Compound & Symmetry & Case & Functional & Remark & Result & observed \\
\hline
GeBiSbTe4 & - & sheet, +1% biaxial strain in its plane & PBE & without LO-TO splitting & highest Γ-point phonon frequency 172 1/cm & - \\
ZrTaNb$_{4}$N$_{6}$ & P3m1, #156 & - & PET-MAD-S 1.6 (machine-learned potential) & - & G$_{Hill}$ 179.3 GPa; Hill Young's modulus E$_{H}$ 432.1 GPa; C$_{11}$ 485.9 GPa; C$_{12}$ 161.8 GPa; C$_{13}$ 84.44 GPa; C$_{33}$ 564.5 GPa & - \\
TlGaTeSe & P4/mbm & - & r²SCAN & doubtful: it includes the strain energy of another functional's geometry & ΔE vs. Ima2 order -5.877 meV per atom & - \\
MgZnHf$_{2}$O$_{6}$ & R3, #146 & - & PBEsol & - & lowest Γ-point phonon frequency excluding acoustic modes (imaginary reported as negative) 115.3 1/cm & - \\
MoNiSi & F$\bar{4}$3m, #216 & - & PBEsol & - & magnetic moment 0.49 μB/atom & - \\
Ge & P43212 & +0.75% uniaxial strain along [110] & HSE06 & doubtful: the step to a band edge, which was taken from another method's bands, may not hold here & computed lowest direct bandgap 0.685 eV & - \\
SrCo$_{2}$O$_{3}$ & Cmmm, #65 & under biaxial strain of +1.6% in the (010) plane, other dimensions fixed & PBE & - & mean nearest-neighbour (NN) spacing 2.006 Å; shortest Co–X distance (X in the first shell) 1.852 Å; maximum first-shell bond length around cobalt 1.951 Å & - \\
hexagonal manganese telluride & - & uniaxial strain ε = -3% along [0001] & LDA & - & magnetic moment 0.00 μB/atom & - \\
MoSiC$_{2}$ & P3m1, #156 & uniaxial strain ε = -1.5% along [0001] & r²SCAN & - & D(E) averaged from about 0.2 eV below to about 0.2 eV above E$_{F}$ 0.303 states/eV per atom; mean Fermi velocity ⟨v$_{F}$⟩ 3.467 10⁵ m/s; strain energy per atom 3.430 meV per atom; σ (uniaxial, tension positive) -6.283 GPa & - \\
VTaSe$_{4}$ & Cmmm, #65 & uniaxial strain ε = +1.5% along [001] & optB88-vdW & - & magnetic moment 0.29 μB/atom & - \\
Pb2RuNbO6 & P4/mcc & - & PBE & - & magnetic moment 0.08 μB/atom & - \\
Ti3AlN & Pm-3m & - & PBEsol & without LO-TO splitting & highest Γ-point phonon frequency 649 1/cm & - \\
NbSSe & - & sheet & PBEsol & - & D(E) averaged from about 0.2 eV below to about 0.2 eV above E$_{F}$ 0.879 states/eV per atom; average in-plane Young's modulus of the sheet 92.96 N/m & - \\
ScAl$_{2}$InO$_{6}$ & R3, #146 & - & PBE & - & atomic volume 10.3 Å³/atom & - \\
SnGe3O8 & P2 & - & PBEsol+D3(BJ) & - & computed band gap 1.60 eV & - \\
LiAg$_{7}$O$_{4}$ & C2/m, #12 & under biaxial strain of +3% in the (100) plane, other dimensions fixed & SevenNet-l3i5+D3(BJ) (machine-learned potential) & doubtful: it relaxed to a cell whose proportions differ from the given one's by over 8% & strain energy per atom 14.42 meV per atom; mean biaxial stress (tension positive) 4.225 GPa & - \\
rock-salt lanthanum monosulfide & - & under biaxial strain of +2% in the (001) plane & r²SCAN & without LO-TO splitting & highest Γ-point phonon frequency 262 1/cm & - \\
ordered AuCl$_{0.5}$Br$_{0.5}$ & P3m1, #156 & - & HSE06 & - & computed lowest direct bandgap 0.998 eV & - \\
silver & R$\bar{3}$m, #166 & uniaxial strain ε = -3% along [1$\bar{1}$00] & r²SCAN & - & atomic volume 17.2 Å³/atom & unstrained Ag (Fm-3m): volume 17.05 Å³/atom (293 K, diffraction) \\
Nb4VC5 & R-3m & +2% biaxial strain in the (11-20) plane & BLYP & - & D(E) averaged from about 0.2 eV below to about 0.2 eV above E$_{F}$ 0.447 states/eV per atom & - \\
Cd2SnGeO6 & R3 & - & revPBE & doubtful: it includes the strain energy of another functional's geometry & formation energy -1.19 eV atom⁻¹ & - \\
SnSi$_{3}$C$_{2}$Ge$_{2}$ & P3m1, #156 & - & GFN1-xTB (tight binding) & - & atomic volume 17.2 Å³/atom & - \\
InB5N3P3 & Amm2 & - & PBE+D3(BJ) & - & atomic volume 13.2 Å³/atom & - \\
Cd$_{3}$ZnS$_{2}$Se$_{2}$ & I4/mmm, #139 & - & LAK & doubtful: it includes the strain energy of another functional's geometry & formation energy -0.67 eV atom⁻¹ & - \\
CdAl$_{4}$ & R$\bar{3}$m, #166 & uniaxial strain ε = -1% along [11$\bar{2}$0] & SevenNet-l3i5 (machine-learned potential) & - & atomic volume 18.3 Å³/atom & - \\
CoPt2Ni & R3m & - & PBEsol & - & magnetic moment 0.77 μB/atom & - \\
LaYAl$_{2}$O$_{6}$ & I$\bar{4}$2m, #121 & under biaxial strain of -1.5% in the (001) plane, other dimensions fixed & AM05 & doubtful & reciprocal of the direction-averaged inverse hole effective mass 1.270 m_0 & - \\
La$_{2}$ScCr & Pmm2, #25 & - & MACE-MPA-0 (machine-learned potential) & without LO-TO splitting & highest Γ-point phonon frequency 133 1/cm & - \\
Ta$_{3}$SbO$_{10}$ & Pmm2, #25 & - & MACE-MPA-0 (machine-learned potential) & - & atomic volume 14.2 Å³/atom & - \\
Sc$_{2}$Ge$_{2}$Se$_{2}$S$_{3}$ & P3m1, #156 & under biaxial strain of +0.5% in the (0001) plane & PBEsol0 & - & computed lowest direct bandgap 1.932 eV & - \\
Li$_{2}$ZnTiH$_{8}$ & P$\bar{1}$, #2 & - & PW91 & - & computed band gap 1.29 eV & - \\
Sr$_{4}$MgHf$_{3}$O$_{10}$ & I$\bar{4}$m2, #119 & - & CHGNet 0.3.0 (machine-learned potential) & - & lowest Γ-point phonon frequency excluding acoustic modes (imaginary reported as negative) -43.80 1/cm & - \\